DFT results

| compound | space group | system | method | remark | result | expt. |
|---|---|---|---|---|---|---|
| Tl2Ba2CuO6 | I4/mmm | -1.5% uniaxial strain along [001], other dimensions held | PBEsol | - | mean nearest-neighbor separation 2.112 Å; shortest bond length from Cu to its first coordination sphere 1.915 Å; longest Cu bond length in the first coordination shell 1.915 Å | - |
| LiGaSe2 | Pna21 | - | r2SCAN | - | electron effective mass m* 0.30 m₀ | - |
| orthorhombic ordered In₀.₈Ga₀.₂P | #44 | - | PBEsol | - | longest In bond length in the first coordination shell 2.550 Å | - |
| orthorhombic ordered In₀.₅Ga₀.₅As₀.₅Sb₀.₅ | #25 | ε_biax = +0.75% in the (001) plane | PBEsol | without LO-TO splitting | ω_max(Γ) 224 cm^-1 | - |
| orthorhombic As2 Cl2 Na3 Sb1 | #42 | - | PBEsol | - | mean atomic volume 24 A^3/atom | - |
| cubic Al1 Ca2 O6 V1 | #225 | 6 GPa | r2SCAN | - | mean atomic volume 10 A^3/atom | - |
| B2 NiAl | Pm-3m | +0.8% biaxial strain in the (110) plane | PBEsol | without LO-TO splitting | ω_max(Γ) 306 cm^-1 | - |
| tetragonal ordered PbHf₀.₅Ti₀.₅O₃ | #107 | 5 GPa | PBEsol | doubtful | electron effective mass m* 0.80 m₀ | - |
| rhombohedral ordered Hg₀.₅Cd₀.₅S₀.₅Te₀.₅ | #160 | 2 GPa | r2SCAN | - | mean atomic volume 29 A^3/atom | - |
| tetragonal Ba2 O6 Sc1 Ta1 | #123 | ε_biax = -1.2% in the (001) plane | PBE | doubtful | electron effective mass m* 0.44 m₀ | - |
| S1 Se3 Sn1 Zr1 | - | nanosheet, uniaxial Δa/a0 = +3.6% at fixed transverse dimensions, with a the shortest lattice vector | MACE-MPA-0 (machine-learned potential) | - | strain-induced change in total energy 9.235 meV atom⁻¹; in-plane uniaxial stress (+ tensile, − compressive) 1.841 N/m | - |
| hexagonal manganese selenide | #194 | - | PET-OMat-S (machine-learned potential) | without LO-TO splitting | ω_max(Γ) 187 cm^-1 | - |
| orthorhombic F5 Mn1 Pd1 Rb1 | #74 | - | r2SCAN | - | magnetization M 0.0 μB/atom | - |
| cubic Ag1 Br6 In1 Rb2 | #225 | ε_biax = +2.4% in the (001) plane | PBEsol | - | strain-induced change in total energy 4.698 meV atom⁻¹; average in-plane normal stress (+ tensile, − compressive) 0.958 GPa | - |
| hexagonal Ir1 Mn3 | #194 | strained +1.8% in shear between [1-100] and [0001] | MACE-MPA-0 (machine-learned potential) | - | strain-induced change in total energy 0.971 meV atom⁻¹; stress in shear 1.459 GPa | - |
| half-Heusler yttrium palladium bismuthide | - | +2% [110] uniaxial strain | r2SCAN | - | strain-induced change in total energy 3.281 meV atom⁻¹; uniaxial stress (tension positive) 2.133 GPa | - |
| triclinic Cd1 O6 Ta1 V1 | #2 | ordered, space group P-1, 33% unlike pairs | PET-MAD-S 1.6+D3(BJ) (machine-learned potential) | - | ΔE vs. Cm order -13.58 meV atom⁻¹ | - |
| Al3B5As8 | Cm | -2% biaxial strain in the (010) plane | r2SCAN+D4 | - | electronic density of states near the Fermi level (within about 0.4 eV) 0.045 states/eV per atom | - |
| monoclinic ordered Sn₀.₅Si₀.₅O₂ | #4 | - | PBE | - | a-axis lattice constant 5.294 Å; b-axis length 4.873 Å; c-axis lattice parameter 7.738 Å; calculated density 3.506 g/cm3; mean nearest-neighbor separation 1.745 Å; angle between the a and c axes of the conventional cell 90.05 deg | - |
| hcp rhenium | #194 | - | LDA | - | mean atomic volume 14 A^3/atom | volume = 14.71 Å³/atom (diffraction) |
| tetragonal Ga1 P1 Pt5 | #123 | - | PET-OMAD-S (machine-learned potential) | - | heat of formation -0.5 eV atom⁻¹ | - |
| rhombohedral cesium hexafluoroarsenate | #148 | - | PBEsol | - | static k value 5 | - |
| ordered W₀.₅Mo₀.₅Te₂ | - | nanosheet, biaxially strained in plane by -2% | PBEsol | doubtful | electron effective mass m* 1.02 m₀ | - |
| Co3NiGeSi3 | Pm | - | PBEsol | - | heat of formation -0.5 eV atom⁻¹ | - |
| PdAsSe | Immm | at 5 GPa | rev-vdW-DF2 | - | mean atomic volume 18 A^3/atom | PdAsSe (P213) at ambient pressure: volume = 18.87 Å³/atom (diffraction) |
| cubic Ba2 In1 O6 Os1 | #225 | - | PBEsol | not the ground state | Voigt–Reuss–Hill shear modulus 81.11 GPa; Hill-averaged Young's modulus 207.9 GPa; C11 284.8 GPa; C12 96.02 GPa; C44 73.29 GPa; largest local spin magnetic moment μ_spin 1.272 μ_B | - |
| monoclinic Pt1 Te4 V1 | #12 | - | PET-OMat-S (machine-learned potential) | doubtful: it includes the strain energy of another functional's geometry | heat of formation -0.3 eV atom⁻¹ | - |
| 1T-hafnium diselenide | #164 | strained +3% in shear between [11-20] and [0001] | PET-OMat-S+D3(BJ) (machine-learned potential) | - | lowest Γ-point phonon frequency excluding acoustic modes (imaginary reported as negative) 87.05 cm^-1 | - |
| Y3Sc2InN6 | Pm | - | PET-MAD-S 1.6+D3(BJ) (machine-learned potential) | - | Voigt–Reuss–Hill shear modulus 115.2 GPa; Hill-averaged Young's modulus 281.3 GPa | - |
| CdZnS2 | P3m1 | - | PBE | - | mean atomic volume 23 A^3/atom | - |
| cubic neodymium orthoferrite | #221 | 10 GPa | PBEsol | not the ground state | magnetization M 1.2 μB/atom | - |
| trigonal S1 Se3 V1 Zr1 | #156 | - | rev-vdW-DF2 | - | heat of formation -1.0 eV atom⁻¹ | - |